According to PBEsol, cubic LiPt3 (Pm-3m) has an average DOS within approximately ±0.2 eV of the Fermi level of 0.580 states/eV per atom, a mean magnitude of the group velocity on the Fermi surface of 5.144 10⁵ m/s, a Hill shear modulus of 98.54 GPa, a Hill Young's modulus EH of 256.3 GPa, an elastic stiffness c11 of 304.0 GPa and an elastic stiffness c12 of 168.8 GPa.
At the SevenNet-0 (machine-learned potential) level, tetragonal HfTiO4 (I41md) (+1.5% equibiaxial strain in (001)) shows an atomic volume of 12 Å3/atom.
According to LDA, tetragonal HfZrN2 (P4/mmm) has an average DOS within approximately ±0.2 eV of the Fermi level of 0.300 states/eV per atom and a mean magnitude of the group velocity on the Fermi surface of 10.49 10⁵ m/s.
According to GFN1-xTB (tight binding), orthorhombic AlB3N4 (Imm2) (under 4.5 GPa) has an atomic volume of 10 Å3/atom.
At the r²SCAN level, trigonal MgZn2Se3 (P3m1) shows a compression modulus of 59 GPa.
According to PBEsol, orthorhombic VTaO4 (Cmc21) (remark: doubtful: the gap is so narrow that the bands may be inverted) has a conduction-band effective mass of 1.17 m₀.
According to PBEsol, brookite TiO2 (Pbca) (+1.6% biaxial strain in the (010) plane) has a conduction-band effective mass of 1.31 m₀. When unstrained TiO2 (anatase, I41/amd) is measured, the electron mass is 1 m_e (smallest effective mass, slightly oxygen-deficient).
According to LDA, zircon-type ScPO4 (remark: doubtful) has a conduction-band effective mass of 2.38 m₀.
At the PET-MAD-S 1.6 (machine-learned potential) level, monoclinic WMoN2 (C2/m) shows a formation energy of -0.4 eV per atom.
At the r²SCAN level, rock-salt AgF (Fm-3m) (remark: doubtful: it includes the strain energy of another functional's geometry) shows a formation energy of -1.1 eV per atom. Experiment gives it a formation enthalpy of -204.6 kJ/mol (rock salt (B1), 298.15 K).
According to PBEsol, orthorhombic Hf2ZrNbO8 (C222) has an atomic volume of 14 Å3/atom.
According to PBEsol, orthorhombic InBPSb (Pmm2) has an atomic volume of 21 Å3/atom.
At the PBE level, a 2D slab of VSe2 (biaxially strained in plane by +1%) shows an avg. NN distance rNN of 2.516 Å, a thickness between the outermost atoms of 3.183 Å, a shortest V–neighbor distance in the first coordination shell of 2.516 Å and a longest V–neighbour distance in the first coordination sphere of 2.516 Å.
At the GFN1-xTB (tight binding) level, 4H-SiC (P63mc) (initially P63mc) shows an atomic volume of 11 Å3/atom. Measurements on SiC (R3m) find a volume of 10.34 Å³/atom (diffraction).
At the AM05 level, tetragonal PbZnTe2 (P-4m2) (remark: doubtful: the gap is so narrow that the bands may be inverted) shows an orientationally averaged effective hole mass (harmonic average) of 0.412 m₀.
According to WC, monoclinic ScAl3O6 (Cm) (+3.6% equibiaxial strain in (100)) has an atomic volume of 11 Å3/atom.